Calculated properties

crystal, space group, system, method, ħω_p (Drude) [eV], expt.
Ti2NbB4Cl2, "P-3m1, no. 164", -, "r2SCAN+rVV10, from the optical spectrum", 3.42, -
SrBi2, "Cmcm, no. 63", -, "r2SCAN, from the optical spectrum", 4.52, -
ZrCu2Hg, "Fm-3m, no. 225", -, "r2SCAN, from the optical spectrum", 4.41, -
AcAu2, P6/mmm, "wavelength: 633, thickness: 10", "PBE, from the optical spectrum", 5.19, -
CaLuBe2B2, P-6m2, -, "r2SCAN, from the optical spectrum", 4.86, -
MgCuAl, "Imma, no. 74", -, "r2SCAN, from the optical spectrum", 5.52, -
PbLu2O2, I4/mmm, -, "r2SCAN+rVV10, from the optical spectrum", 5.27, -
Li6Pt7Al16, "Fm-3m, no. 225", "wavelength: 633, thickness: 10", "PBEsol, from the optical spectrum", 3.81, -
SrAu5, "P6/mmm, no. 191", -, "r2SCAN+rVV10, from the optical spectrum", 6.19, -
BaCd2Pb2, "I4/mmm, no. 139", -, "r2SCAN, from the optical spectrum", 5.53, -
LiBi2O5, "C2/c, no. 15", -, "r2SCAN, from the optical spectrum", 2.09, -
Ba4Mo8N17, "P312, no. 149", "wavelength: 555, thickness: 200", "PBEsol, from the optical spectrum", 1.29, -
TlIr2O4, "P2/m, no. 10", -, "r2SCAN, from the optical spectrum", 1.80, -
Ag3O, "P-31m, no. 162", -, "r2SCAN, from the optical spectrum", 1.76, -
ZrSBr, "Pmmn, no. 59", -, "r2SCAN, from the optical spectrum", 3.97, -
Ba3SrIr2, "P-3m1, no. 164", -, "r2SCAN, from the optical spectrum", 1.74, -
Rb3C6H2, R-3m, -, "r2SCAN+rVV10, from the optical spectrum", 3.30, -
monoclinic TaTe2, "C2/m, no. 12", -, "r2SCAN+rVV10, from the optical spectrum", 2.30, "plasma energy = 2.83 eV (in the basal plane, 300 K, ab-plane reflectance)"
NaNiAs, "P4/nmm, no. 129", "wavelength: 633, thickness: 10", "PBEsol, from the optical spectrum", 4.52, -
BaZn13, "Fm-3c, no. 226", -, "r2SCAN, from the optical spectrum", 3.56, -
SrRh4Ge6, "P-6m2, no. 187", "wavelength: 633, thickness: 10", "PBEsol, from the optical spectrum", 3.32, -
KBi, "P4/mmm, no. 123", -, "r2SCAN, from the optical spectrum", 6.49, -
Th2MgSi2, P4/mbm, "wavelength: 633, thickness: 10", "PBEsol, from the optical spectrum", 3.58, -
LiMgPd2Sb2, P-4m2, -, "r2SCAN, from the optical spectrum", 6.59, -
SrZn4Al, "Cmmm, no. 65", -, "r2SCAN, from the optical spectrum", 5.79, -
NaCu2S2, "R-3m, no. 166", -, "r2SCAN+rVV10, from the optical spectrum", 3.82, -
GeNbS4, "P-3m1, no. 164", -, "r2SCAN, from the optical spectrum", 3.08, -
BaIn3Sn, I4mm, "wavelength: 250, thickness: 10", "PBEsol, from the optical spectrum", 4.35, -
PbMo6S8 Chevrel phase, -, "wavelength: 555, thickness: 200", "r2SCAN, from the optical spectrum", 1.30, -
Mg2Ir5BeB2, P4/mbm, -, "r2SCAN, from the optical spectrum", 5.31, -
Li2AuSb, "F-43m, no. 216", -, "r2SCAN, from the optical spectrum", 1.58, -
Na3SnSb2, "Cmmm, no. 65", -, "r2SCAN+rVV10, from the optical spectrum", 7.01, -